Relaxed structures from a DFT study of Li on Y's site in YOF (R-3m)

They can include metastable forms and reference structures, such as a clean host or a free molecule. Learned potentials proposed many of the starting structures, and made any amorphous part.

A periodic cell (F22LiO22Y21, charge +1, net moment 1 μB), relaxed in DD-RSH-CAM with forces of up to 0.26 eV/Å left:
66
Lattice="7.5924 -6.5752 0 -7.5924 -2.1917 6.2998 -1.8981 -7.6711 -6.2998" pbc="T T T"
F -0.496 -8.487 -5.081
Y 3.665 -13.052 -4.739
Y 1.939 -9.832 -4.544
O 0.101 -11.012 -4.035
O 3.793 -10.972 -3.979
O -2.586 -7.243 -2.826
O -1.892 -10.076 -2.353
O 5.708 -9.794 -2.375
O -3.652 -6.666 -2.4
O 0.181 -6.441 -2.447
O -0.024 -13.209 -2.315
O 1.962 -9.779 -2.284
Y -3.811 -10.977 -1.766
Y 0.052 -10.967 -1.781
Y 1.867 -7.599 -1.796
Y -0.017 -4.386 -1.791
Y 3.864 -10.782 -1.699
Y -5.784 -7.777 -1.735
Li -1.804 -8.329 -1.272
F 2.08 -12.151 -0.994
F -7.545 -8.838 -0.711
F -3.881 -8.828 -0.716
F 0.012 -8.786 -0.729
F 1.936 -5.45 -0.692
F -1.93 -5.228 -0.652
F 0.039 -2.183 -0.699
F -1.882 -12.239 -0.625
F -5.943 -11.914 -0.55
F 4.012 -8.694 -0.622
F -3.759 -11.035 0.628
F 0.1 -10.989 0.553
F 1.938 -7.66 0.646
F -5.72 -7.588 0.631
F 3.849 -4.358 0.607
F -3.931 -4.332 0.636
F -1.901 -7.687 0.658
F 0.054 -4.406 0.702
F -1.881 -14.548 0.867
F -1.574 -0.944 1.006
Y -3.741 -8.757 1.649
Y 0.001 -8.734 1.633
Y -1.886 -12.039 1.693
Y 3.79 -8.78 1.728
Y -7.41 -8.627 1.721
Y -1.939 -5.531 1.657
Y 1.9 -5.512 1.717
Y -5.692 -5.428 1.707
Y -0.005 -2.436 1.752
O -5.613 -9.852 2.182
O -1.859 -9.867 2.205
O -3.817 -6.574 2.231
O -7.596 -6.473 2.228
O -1.964 -3.365 2.236
O 1.873 -9.827 2.263
O -0.021 -6.564 2.258
O 3.818 -6.546 2.302
O -3.771 -8.763 3.934
O -0.008 -8.745 3.934
O -5.692 -5.469 3.934
O -3.816 -2.225 3.941
O -1.954 -5.492 4.01
Y -1.86 -9.83 4.446
Y -3.838 -6.593 4.48
Y -0.033 -6.581 4.489
Y -5.74 -3.292 4.468
F -1.905 -7.712 5.59

A periodic cell (F22LiO22Y21), relaxed in DD-RSH-CAM with forces of up to 0.13 eV/Å left:
66
Lattice="7.5924 -6.5752 0 -7.5924 -2.1917 6.2998 -1.8981 -7.6711 -6.2998" pbc="T T T"
F -0.145 -8.689 -5.48
Y 3.726 -13.122 -4.697
Y -1.947 -9.923 -4.519
Y 1.888 -9.833 -4.528
O 0.025 -10.956 -4.013
O -1.974 -7.636 -4.013
O 1.913 -7.638 -4.027
O 1.92 -14.202 -3.903
O 3.769 -11.011 -3.914
O -2.783 -7.17 -2.907
O -1.921 -10.009 -2.351
O 1.886 -9.807 -2.261
O 5.693 -9.766 -2.328
O 0.094 -6.517 -2.297
O -0.034 -13.14 -2.237
Y -0.063 -10.905 -1.763
Y 5.702 -7.62 -1.776
Y -3.813 -10.928 -1.738
Y 3.847 -10.746 -1.688
Y -5.838 -7.836 -1.679
Y 1.873 -7.615 -1.737
Y -0.063 -4.409 -1.699
Li -1.497 -7.835 -1.617
F 2.553 -12.437 -1.248
F -7.615 -8.801 -0.695
F 3.813 -8.715 -0.686
F -0.032 -2.167 -0.682
F -1.944 -12.052 -0.641
F -5.8 -12.027 -0.619
F -4.05 -8.838 -0.612
F 0.009 -8.785 -0.635
F 1.92 -5.458 -0.636
F -1.991 -5.223 -0.607
F 0.197 -11.138 0.515
F -1.919 -14.25 0.695
F -3.814 -11.026 0.736
F 1.924 -7.636 0.737
F 5.661 -7.632 0.692
F -5.834 -7.539 0.703
F 0.011 -4.362 0.736
F 3.806 -4.377 0.693
F -4.018 -4.319 0.683
F -1.925 -7.621 0.78
Y -1.923 -12.067 1.735
Y -3.775 -8.739 1.698
Y -0.03 -8.695 1.714
Y -1.94 -5.488 1.72
Y 3.739 -8.77 1.76
Y -7.572 -8.711 1.833
Y -5.739 -5.461 1.832
Y 1.9 -5.453 1.785
O -1.866 -9.867 2.227
O 1.802 -9.843 2.339
O -3.842 -6.548 2.306
O -0.01 -6.527 2.312
O -1.982 -3.295 2.261
O -7.655 -6.539 2.351
O -3.783 -8.739 3.978
O -0.045 -8.707 4.007
O -5.738 -5.481 4.031
O -1.946 -5.455 4.016
O -3.878 -2.267 3.973
Y -3.836 -6.554 4.554
Y -0.045 -6.522 4.563
Y -5.779 -3.301 4.582
F -1.925 -7.638 5.599

A periodic cell (F22LiO22Y21, charge -1, net moment 1 μB), relaxed in DD-RSH-CAM with forces of up to 0.18 eV/Å left:
66
Lattice="7.5924 -6.5752 0 -7.5924 -2.1917 6.2998 -1.8981 -7.6711 -6.2998" pbc="T T T"
F -0.044 -8.746 -5.593
Y 3.715 -13.106 -4.551
Y 1.91 -9.849 -4.568
Y -1.897 -9.974 -4.549
O -1.893 -7.676 -4.139
O 0.034 -10.969 -4.022
O 3.792 -10.946 -4.03
O 1.931 -7.673 -4.039
O -1.9 -9.921 -2.371
O -3.816 -6.56 -2.369
O 0.037 -6.559 -2.373
O 0.009 -13.145 -2.294
O -5.701 -9.871 -2.334
O 1.914 -9.858 -2.325
O 5.685 -9.865 -2.327
Y 3.819 -11.005 -1.753
Y -3.775 -10.919 -1.762
Y -0.01 -10.913 -1.753
Y -5.638 -7.669 -1.753
Y 1.854 -7.672 -1.757
Y -0.033 -4.433 -1.753
Y 5.684 -7.676 -1.749
Li -1.917 -7.642 -1.683
F -1.895 -12.07 -0.684
F 1.911 -12.053 -0.695
F -5.718 -12.041 -0.683
F -7.573 -8.77 -0.706
F 3.817 -8.76 -0.679
F 1.891 -5.48 -0.691
F -0.017 -2.206 -0.701
F -3.917 -8.83 -0.635
F 0.113 -8.83 -0.635
F -1.898 -5.347 -0.625
F -1.891 -14.296 0.704
F -3.774 -10.988 0.685
F -0.011 -10.984 0.694
F -5.714 -7.634 0.71
F 1.914 -7.649 0.699
F 5.73 -7.645 0.711
F -3.848 -4.377 0.702
F 0.036 -4.388 0.716
F 3.798 -4.388 0.683
F -1.901 -7.669 0.8
Y -1.901 -12.049 1.732
Y -3.766 -8.756 1.712
Y -0.023 -8.751 1.709
Y 3.783 -8.775 1.727
Y -7.499 -8.713 1.749
Y -5.706 -5.457 1.746
Y -1.913 -5.509 1.721
Y 1.897 -5.489 1.76
O -1.896 -9.874 2.297
O 1.875 -9.851 2.294
O -7.597 -6.551 2.287
O -3.816 -6.563 2.299
O 0.01 -6.57 2.306
O 3.78 -6.581 2.282
O -1.924 -3.311 2.26
O -3.796 -8.764 3.994
O -0.012 -8.76 4.006
O -5.705 -5.473 4
O -1.906 -5.479 4.002
Y -3.807 -6.574 4.541
Y -5.707 -3.282 4.548
Y 0.004 -6.562 4.552
F -1.911 -7.664 5.598

A periodic cell (F22LiO22Y21, charge -2), relaxed in DD-RSH-CAM with forces of up to 0.17 eV/Å left:
66
Lattice="7.5924 -6.5752 0 -7.5924 -2.1917 6.2998 -1.8981 -7.6711 -6.2998" pbc="T T T"
F 0.037 -8.796 -5.635
Y 1.927 -9.87 -4.556
Y 3.829 -13.175 -4.511
Y -1.892 -9.843 -4.527
O -1.89 -7.677 -4.136
O 0.038 -10.951 -4.005
O 3.82 -10.969 -4.005
O 1.915 -7.689 -4.023
O 0.014 -13.138 -2.285
O -5.717 -9.879 -2.325
O -1.898 -9.94 -2.343
O 1.922 -9.874 -2.321
O 5.686 -9.85 -2.306
O -3.859 -6.548 -2.322
O 0.079 -6.543 -2.328
Li -1.895 -7.691 -2.158
Y -3.766 -10.911 -1.756
Y 3.816 -11.015 -1.736
Y -0.018 -10.904 -1.741
Y -5.639 -7.67 -1.731
Y 1.854 -7.68 -1.748
Y 5.677 -7.675 -1.741
Y -0.036 -4.44 -1.726
F -5.683 -12.063 -0.703
F -1.898 -12.059 -0.689
F 1.884 -12.036 -0.656
F -7.594 -8.78 -0.7
F 3.784 -8.775 -0.683
F 1.922 -5.461 -0.662
F -0.017 -2.175 -0.693
F -3.955 -8.858 -0.609
F 0.142 -8.851 -0.616
F -1.898 -5.31 -0.604
F -1.887 -14.217 0.67
F -3.775 -11.008 0.705
F -0.031 -10.991 0.723
F 5.652 -7.679 0.672
F -5.736 -7.634 0.726
F 1.919 -7.638 0.714
F -3.852 -4.379 0.727
F 0.048 -4.367 0.724
F 3.816 -4.384 0.697
F -1.906 -7.659 0.858
Y -3.787 -8.752 1.714
Y 3.778 -8.771 1.737
Y -0.035 -8.743 1.707
Y -1.902 -5.491 1.716
Y -1.903 -12.057 1.75
Y -7.61 -8.782 1.785
Y -5.726 -5.478 1.76
Y 1.919 -5.467 1.766
O -1.91 -9.871 2.309
O 1.861 -9.858 2.299
O -7.617 -6.566 2.314
O -3.826 -6.558 2.318
O 0.025 -6.555 2.311
O 3.795 -6.589 2.301
O -1.921 -3.285 2.274
O -3.802 -8.757 4.005
O -0.019 -8.755 3.999
O -5.71 -5.475 4.016
O -1.892 -5.48 3.995
Y -3.799 -6.568 4.557
Y 0.011 -6.559 4.559
Y -5.711 -3.281 4.556
F -1.896 -7.664 5.599

A periodic cell (F22LiO22Y21, charge +4), relaxed in HSE06 with forces of up to 0.32 eV/Å left:
66
Lattice="7.5924 -6.5752 0 -7.5924 -2.1917 6.2998 -1.8981 -7.6711 -6.2998" pbc="T T T"
F -0.289 -8.661 -5.298
Y 3.561 -13 -4.864
Y 1.855 -9.798 -4.517
Y -1.883 -10.079 -4.45
O 3.708 -10.978 -4.048
O 1.986 -14.16 -3.903
O 0.112 -11.001 -3.94
O 1.841 -7.589 -3.943
O -1.904 -7.161 -2.935
O -0.795 -6.479 -2.651
O -3.024 -6.581 -2.599
O 5.696 -9.768 -2.427
O -1.882 -10.048 -2.265
O -0.025 -13.2 -2.227
O 2.001 -9.822 -2.238
Y -3.827 -11.008 -1.747
Y 0.057 -10.982 -1.728
Y 3.908 -10.817 -1.729
Y -5.757 -7.79 -1.724
Y 2.076 -7.731 -1.673
Y -0.092 -4.186 -1.589
F 1.539 -5.636 -1.162
F 2.305 -12.261 -1.047
Li -1.889 -8.559 -1.026
F -7.547 -8.857 -0.733
F 0.066 -8.796 -0.677
F -3.862 -8.713 -0.714
F -0.056 -2.149 -0.685
F -2.005 -12.211 -0.604
F -5.908 -12.037 -0.599
F 4.011 -8.643 -0.638
F -1.878 -5.143 -0.569
F 3.594 -4.547 0.487
F 0.098 -11.287 0.635
F -3.886 -4.276 0.63
F -3.87 -10.925 0.701
F -1.893 -7.664 0.673
F -5.804 -7.53 0.664
F 2.023 -7.538 0.665
F 0.183 -4.357 0.713
F -1.893 -14.547 0.849
F -1.465 -0.85 1.148
Y -7.41 -8.761 1.468
Y -5.554 -5.341 1.635
Y -2.001 -11.999 1.66
Y -3.753 -8.721 1.678
Y 0.023 -8.67 1.666
Y -1.91 -5.523 1.693
Y 3.858 -8.734 1.762
Y 1.903 -5.497 1.845
O -1.853 -9.849 2.158
O 1.912 -9.781 2.211
O -3.822 -6.547 2.213
O -0.01 -6.537 2.291
O -1.92 -3.353 2.255
O -7.693 -6.739 2.436
O -5.805 -5.437 3.845
O -3.747 -8.762 3.931
O 0.016 -8.73 3.93
O -1.994 -5.505 4.002
O -3.809 -2.243 3.968
Y -1.835 -9.791 4.407
Y -3.894 -6.566 4.441
Y -5.73 -3.284 4.446
Y -0.068 -6.564 4.514
F -1.931 -7.701 5.546

A periodic cell (F22LiO22Y21, charge +4, net moment 2 μB), relaxed in DD-RSH-CAM with forces of up to 0.36 eV/Å left:
66
Lattice="7.5924 -6.5752 0 -7.5924 -2.1917 6.2998 -1.8981 -7.6711 -6.2998" pbc="T T T"
F -0.357 -8.53 -5.112
Y 3.575 -12.998 -4.852
Y -1.876 -10.077 -4.479
Y 1.851 -9.749 -4.522
O 3.682 -10.958 -4.056
O 0.125 -11.003 -3.994
O 1.988 -14.168 -3.908
O 1.874 -7.55 -3.913
O -1.98 -7.2 -2.834
O -3.067 -6.565 -2.587
O -0.885 -6.551 -2.617
O 5.672 -9.792 -2.423
O -0.016 -13.2 -2.252
O -1.871 -10.088 -2.286
O 1.986 -9.815 -2.261
Y -3.811 -10.999 -1.757
Y 0.068 -10.974 -1.768
Y 3.874 -10.822 -1.741
Y -5.757 -7.797 -1.729
Y 2.098 -7.738 -1.661
Y -0.172 -4.264 -1.608
F 1.51 -5.67 -1.173
F 2.255 -12.243 -1.002
Li -1.874 -8.587 -1.028
F -7.561 -8.84 -0.675
F -3.825 -8.772 -0.75
F 0.079 -8.762 -0.699
F 3.995 -8.648 -0.659
F -0.003 -2.173 -0.729
F -2.022 -12.255 -0.586
F -1.926 -5.144 -0.556
F 3.615 -4.624 0.444
F 0.084 -11.158 0.533
F -5.697 -7.604 0.595
F -3.902 -4.255 0.611
F -3.886 -10.94 0.682
F -1.899 -7.69 0.683
F 2.025 -7.566 0.678
F 0.152 -4.36 0.702
F -1.846 -14.455 1.022
F -1.481 -0.864 1.11
Y -5.615 -5.384 1.545
Y 0.017 -8.69 1.64
Y -7.372 -8.612 1.571
Y -1.939 -12.027 1.674
Y -3.741 -8.736 1.666
Y -1.932 -5.512 1.693
Y 3.841 -8.761 1.757
Y 1.909 -5.5 1.819
O -1.843 -9.875 2.168
O 1.894 -9.826 2.236
O -3.841 -6.547 2.216
O -0.017 -6.535 2.268
O -1.928 -3.345 2.259
O -7.353 -6.527 2.474
O -3.703 -8.758 3.942
O 0.015 -8.712 3.913
O -5.829 -5.503 3.871
O -1.996 -5.503 3.995
O -3.828 -2.242 3.971
Y -1.819 -9.808 4.407
Y -3.832 -6.616 4.436
Y -5.757 -3.223 4.439
Y -0.059 -6.548 4.478
F -1.851 -7.68 5.562
F -4.153 -4.414 5.669
